Simulation summary

Q: What does GGA-PBEsol give for BaLi2Ga (R-3m) (on the lattice of BaCu2Ga)?
A: The density of states within about 0.2 eV of the Fermi level is 0.629 states/eV per atom and the mean Fermi velocity is 4.315 10⁵ m/s.

Q: What does r2SCAN+D3(BJ) give for C4H8N2O4 (C2/m) (+1.2% shear strain between [100] and [010]) (remark: doubtful)?
A: The electron effective mass is 1.80 m_e.

Task: estimate the r²SCAN result for face-centered tetragonal indium.
Answer: lattice constant a 3.294 Å, lattice constant c 4.844 Å, density 7.255 g/cm³, mean distance to the nearest neighbour 3.294 Å and shortest distance from In to another atom 3.294 Å
In experiments on it, a = 3.252, c = 4.946 Å (tetragonal, 299 K) and the density is 7.29 g/cm³ (tetragonal, calculated from X-ray cell).

Q: What does HSE give for tetragonal Ca3BiClBr2 (P4/mmm, #123)?
A: The formation energy is -1.84 eV/atom.

Task: estimate the r²SCAN result for hexagonal SrPdO3 (P63/mmc, #194).
Answer: computed band gap 1.67 eV

Task: estimate the GFN1-xTB (tight binding) result for tetragonal ordered Sn0.125Si0.875 (I-42m, #121) (in the unit cell of GeSi7).
Answer: lowest optical phonon at the zone centre (negative if imaginary) 75.36 cm⁻¹

Q: What does GGA-PBEsol give for Ag8Al2P (C2/m)?
A: The volume is 17.1 Å³/atom.

Task: estimate the PBE0 result for trigonal MgAl2SnO6 (P-3m1, #164).
Answer: computed band gap 2.46 eV

Q: What does PBE+U give for tetragonal EuMn4B4 (P42/n, #86)?
A: The volume is 11.2 Å³/atom.

Task: estimate the EAM (force field) result for orthorhombic TiTaPt2AlCu3 (Pmm2, #25) (-3% biaxial strain in (001), no Poisson relaxation) (remark: doubtful: it relaxed to a cell whose proportions differ from the given one's by over 8%).
Answer: energy relative to the unstrained cell 29.59 meV/atom and mean in-plane stress, positive in tension -11.97 GPa

Q: What does evGW0@PBEsol give for trigonal SrBi2O6 (P-31m, #162)?
A: The computed smallest direct gap is 3.051 eV and the median energy of the optical transitions is 8.928 eV.

Task: estimate the SevenNet-0 (machine-learned potential) result for monoclinic Ba2Cu2Cd2S5 (C2/m, #12).
Answer: formation energy -1.05 eV/atom

Q: What does GGA-PBEsol give for tetragonal BaRu2AsP (I4mm, #107)?
A: The elastic constant C33 is 95.93 GPa, the elastic constant C44 is 38.28 GPa, the Poisson's ratio (Hill average) is 0.269, the longitudinal speed of sound in a polycrystal is 4.639 km/s, the transverse speed of sound in a polycrystal is 2.610 km/s and the elastic Debye temperature is 318.7 K.

Q: What does HSE give for BaLaS2F (P4/nmm) (on the lattice of BaLaSe2F)?
A: The mean distance to the nearest neighbour is 2.747 Å and the mean distance from the S site to its first shell of neighbours is 3.035 Å.

Q: What does HSE06+D3(BJ) give for C2F6Hg2O6S2 (P-1) (at 3 GPa)?
A: The computed smallest direct gap is 4.958 eV.

Task: estimate the SevenNet-0 (machine-learned potential) result for La4BiS7 (P-4m2) (remark: without LO-TO splitting).
Answer: highest zone-center phonon 273 cm-1

Task: estimate the r²SCAN result for Sr2GeO2Te2 (C2/m).
Answer: computed band gap 0.86 eV

Q: What does SG4 give for Ca8Ir (Fm-3m)?
A: The bulk modulus is 19 GPa.

Q: What does r²SCAN give for hexagonal LaRhGa (P-62m, #189)?
A: The computed band gap is 0.00 eV.

Q: What does GGA-PBEsol give for tetragonal Ti2CrZn (P4/mmm, #123)?
A: The computed band gap is 0.00 eV.

Task: estimate the r²SCAN result for monoclinic cesium uranyl tetrachloride (Cs2UO2Cl4) (C2/m, #12) (+2.25% (001) biaxial strain) (remark: without LO-TO splitting).
Answer: highest zone-center phonon 912 cm-1
In experiments on unstrained Cs2UO2Cl4 (C2/m), the highest zone-centre phonon is 922 cm⁻¹ (infrared spectroscopy).

Task: estimate the HSE result for hexagonal Ti2ZrC (P63/mmc, #194) (in the unit cell of Ti2AlC).
Answer: computed band gap 0.00 eV

Task: estimate the r²SCAN result for tetragonal ZrCo2P2 (I4/mmm, #139).
Answer: volume 12.7 Å³/atom

Task: estimate the r2SCAN+rVV10 result for trigonal In2CoAu3Sn3 (P3m1, #156) (in the unit cell of In2AgAu3Sn3).
Answer: magnetic moment 0.24 μB/atom